- Ba$_{2}$BiTaO$_{6}$ (space group Pmm2): hybrid DFT (HSE06) theoretical minimum vertical band gap 3.192 eV [measured: Ba2BiTaO6 (R-3): band gap 3.2 eV (film, 40 nm, optical absorption)]
- NbPt$_{3}$ (space group Pm$\bar{3}$m), uniaxial strain ε = -0.75% along [001]: DFT (r2SCAN) atomic volume 15.7 Å3/atom [measured: unstrained NbPt3 (P21/m): volume 15.35 Å³/atom (diffraction)]
- Pd4Cu3Sn2 (space group C2/m): PET-OMat-S (machine-learned potential) atomic volume 15.4 Å3/atom
- CsSnH (space group P2$_{1}$/m): DFT (PBEsol) mean bond length between the Cs site and its 3 nearest neighbours 2.947 Å
- Mg$_{2}$SnS$_{4}$ (space group Fd$\bar{3}$m): hybrid DFT (HSE06) theoretical E$_{gap}$ 1.55 eV [measured: Mg2SnS4 (orthorhombic, Pnma): band gap 2.05 eV (approximate)]
- Kr (space group Fm$\bar{3}$m), under 6 GPa pressure: HSE06+D3 theoretical minimum vertical band gap 9.173 eV, median energy of optical transitions 14.27 eV [measured: Kr (solid, Fm-3m) at ambient pressure: band gap 11.6 eV (single crystal)]
- ordered SnS$_{0.2}$Te$_{0.8}$ (space group R$\bar{3}$m), +1% (10$\bar{1}$0) biaxial strain: DFT (r2SCAN) energy relative to the unstrained structure 1.434 meV atom⁻¹, average in-plane normal stress (+ tensile, − compressive) 0.767 GPa
- MnHfSb$_{2}$ (space group P$\bar{3}$m1): DFT (PBEsol) polycrystalline longitudinal sound velocity 3.843 km s⁻¹, transverse sound velocity v$_{t}$ of the polycrystalline aggregate 2.249 km s⁻¹, Θ$_{D}$ (elastic) 267.7 K
- Ag$_{4}$Ga$_{4}$Se$_{7}$Te (space group P3m1): TASK density of states N(E) averaged over approximately E$_{F}$ ± 0.4 eV 0.379 states/eV per atom
- InMnGaBr$_{6}$ (space group P312): hybrid DFT (HSE06) maximum local spin moment 4.532 μ_B
- ordered Sn$_{0.5}$Si$_{0.125}$Ge$_{0.375}$ (space group R3m): LAK atomic volume 30.2 Å3/atom
- Na$_{2}$InGaSe$_{4}$ (space group Amm2): LAK (remark: doubtful) harmonic mean of the directional hole effective masses 1.461 m_0
- MnFePtNi$_{5}$ (space group Amm2): optB88-vdW+SOC density of states N(E) averaged over approximately E$_{F}$ ± 0.2 eV 0.764 states/eV per atom, maximum local spin moment 3.330 μ_B, maximum on-site orbital magnetic moment (absolute value) 0.061 μ_B
- Ca$_{2}$Sr$_{2}$SiGe (space group P$\bar{4}$m2): vdW-DF-C09 (remark: doubtful) harmonic mean of the directional hole effective masses 0.567 m_0
- TiVSn2S8 (space group P-3m1), -2.4% biaxial strain in the (0001) plane: r²SCAN+D3(BJ) density of states N(E) averaged over approximately E$_{F}$ ± 0.4 eV 0.227 states/eV per atom, near-E$_{F}$ spin polarization 71.63 %, maximum local spin moment 1.259 μ_B
- Ca$_{4}$Mg$_{2}$As$_{2}$BiSb (space group Cm), uniaxial strain ε = +1% along [001]: DFT (PBEsol) effective mass of electrons 0.30 m_0
- Cu$_{2}$ZnGaTe$_{4}$ (space group I$\bar{4}$), uniaxial strain ε = +0.5% along [100]: DFT (PBEsol) atomic volume 26.3 Å3/atom
- GaB4As3PSb (space group P1), at 6 GPa: hybrid DFT (HSE06) atomic volume 14.8 Å3/atom
- Hf2InP (space group P63/mmc), +1.5% biaxial strain in the (0001) plane: PET-OMAD-S (machine-learned potential) energy relative to the unstrained structure 4.010 meV atom⁻¹, average in-plane normal stress (+ tensile, − compressive) 2.031 GPa
- HgZnSi$_{2}$O$_{6}$ (space group P3m1): hybrid DFT (HSE06) strong optical absorption onset E$_{onset}$ at 10 μm⁻¹ 3.763 eV, reflectance at 589 nm 12.70 %, n(589 nm) 2.094, k at 589 nm 0.145, n(193 nm) 2.132, k at 193 nm 0.536
- MgZn$_{5}$S$_{4}$Se$_{2}$ (space group P3m1): r²SCAN+D4 harmonic mean of the directional hole effective masses 0.462 m_0
- KNaZn3O4 (space group Cm), +1.5% biaxial strain in the (001) plane: DFT (r2SCAN) lattice parameter a 12.00 Å, lattice constant b 3.421 Å, cell length c 8.341 Å, mass density 4.385 g/cm³, mean distance to the closest neighbouring atom 2.057 Å, shortest bond length from Zn to its first coordination sphere 1.907 Å
- CuAu-type CuInS$_{2}$, uniaxial strain ε = -0.5% along [110]: MS2 atomic volume 21.2 Å3/atom [measured: unstrained CuInS2 (I-42d): volume 21.20 Å³/atom (diffraction)]
- Hg2Cd2S2TeSe (space group P4/mmm): PET-MAD-S 1.6 (machine-learned potential) Voigt–Reuss–Hill shear modulus 24.23 GPa, E$_{Hill}$ 64.31 GPa, elastic stiffness constant C$_{11}$ 87.43 GPa, elastic stiffness constant C$_{12}$ 48.07 GPa, elastic stiffness constant C$_{13}$ 41.86 GPa, elastic stiffness constant C$_{33}$ 123.6 GPa